Calculated properties

Calculations on WMo2Al [Ama2] (ε_[001] = -1.2%, uniaxial) with r2SCAN yield a theoretical band gap of 0.00 eV.
With HSE03, we obtain for a 2D form of MnSb2F12 a theoretical band gap of 4.38 eV.
With GW (G0W0 from PBE), we obtain for Mg3Sb2 [Pn-3m] a theoretical band gap of 0.97 eV. As measured, Mg3Sb2 (P-3m1) has a band gap of 0.82 eV (0 K).
With HSE06@PBE, we obtain for alpha-AlF3 [R-3c] (+1.5% shear strain between [1-100] and [11-20]) a theoretical band gap of 10.24 eV. In the lab, unstrained AlF3 (R-3c) shows a band gap of 11.0 eV (approximate value).
With PBEsol, we obtain for PtGa4 [Ccce] a theoretical band gap of 0.00 eV.
With HSE06@PBE, we obtain for LaYAl2O6 [I-42m] (ε_[100] = +1.6%, uniaxial) a theoretical band gap of 5.50 eV.
Calculations on wurtzite BeO [P63mc] ((0001) in-plane biaxial strain of +1%) with LDA yield a theoretical band gap of 7.82 eV. Measurements on unstrained BeO (wurtzite, P63mc) find a band gap of 10.6 eV.
Calculations on SrSc2SnO6 [R32] with HSE06 yield a theoretical band gap of 2.82 eV.
Calculations on a 2D form of ordered W0.5Mo0.5Se2 (biaxial in-plane strain ε = +1%) with HSE06 yield a theoretical band gap of 1.85 eV.
With HSEsol, we obtain for ordered Cd0.75Zn0.25Se [P-43m] a theoretical band gap of 1.61 eV.
Calculations on ordered In0.5Ga0.5AlO3 [Cm] with LDA yield a theoretical band gap of 2.72 eV.
With LDA, we obtain for ordered AuGa0.5Al0.5S2 [I-4] a theoretical band gap of 0.37 eV.
Calculations on ordered Sn0.25Ge0.25Si0.5O2 [Cmmm] (under 15 GPa pressure) with HSE06@PBE yield a theoretical band gap of 5.24 eV.
Calculations on La2ScAlO6 [R-3] with HSE06 yield a theoretical band gap of 6.22 eV.
Calculations on TiWGa6 [C2/m] with PBEsol yield a theoretical band gap of 0.00 eV.
Calculations on ordered Na0.5Li0.5YSe2 [Cm] (in the unit cell of NaLiY2S4) with PBEsol yield a theoretical band gap of 0.79 eV.
With WC, we obtain for Cs2AuAsCl6 [Fm-3m] a theoretical band gap of 0.00 eV.
With r2SCAN, we obtain for PbSnO3 [Pm-3m] (in the unit cell of PbTiO3) a theoretical band gap of 3.52 eV. As measured, unstrained PbSnO3 (Fd-3m) has a band gap of 2.8 eV (powder, UV-vis diffuse reflectance).
With r²SCAN+rVV10, we obtain for Mo2S3Se [P21/m] (+1.5% uniaxial strain along [010]) a theoretical band gap of 0.77 eV. Experimentally, Mo2S3Se (alloy, P63/mmc) has an optical gap of 1.79 eV (1 layer, photoluminescence).
Calculations on T2-MgAl2C2 ((11-20) in-plane biaxial strain of -0.8%) with WC yield a theoretical band gap of 1.65 eV.
With PBE, we obtain for Mg2CdZnO4 [Pm] (-1.6% biaxial strain in the (001) plane) a theoretical band gap of 1.21 eV.
Calculations on MgZn2O3 [Cm] ((010) in-plane biaxial strain of +2%) with SCAN yield a theoretical band gap of 1.68 eV. As measured, MgZn2O3 (alloy, P63mc) has a band gap of 3.99 eV (film, optical transmission).
Calculations on TaV3Si3Ge [Pmm2] with PBEsol yield a theoretical band gap of 0.00 eV.
With optB88-vdW, we obtain for TiMoN2 [P-6m2] a theoretical band gap of 0.00 eV.